Calculated properties

When TiB2 (P6/mmm) is measured, the volume is 8.59 Å³/atom (diffraction). Calculations on hexagonal TiB₂ with DFT-PBEsol yield a volume of 8.4 Å^3/atom.

With DFT-PBEsol, we obtain for a sheet of SnNBr a valence band maximum below the vacuum level of 6.28 eV.

With DFT-PBEsol, we obtain for PdFe₂Ru in P4/mmm, #123 (under 2 GPa pressure) (remark: doubtful) a lattice parameter along the a axis of 3.004 Å, a length of lattice vector c of 5.688 Å, a crystal density of 10.32 g/cc, a ⟨dNN⟩ of 2.544 Å, a minimum first-shell distance around Pd of 2.583 Å and a largest Pd–ligand distance in the first coordination shell of 3.004 Å.

With EAM (force field), we obtain for NiMg₂ in P6₂22, #180 (under 20 GPa pressure) (remark: doubtful: it relaxed to a cell whose proportions differ from the given one's by over 8%) a volume of 15.9 Å^3/atom.